{"compound": "CsCl-type RbCl", "system": "+1.2% biaxial strain in the (110) plane", "method": "PBEsol", "remark": "without LO-TO splitting", "maximum zone-center phonon frequency (no LO-TO splitting) [cm-1]": 104, "experiment": "RbCl (Fm-3m): highest zone-centre phonon 118 cm⁻¹ (film, far-infrared transmission)"}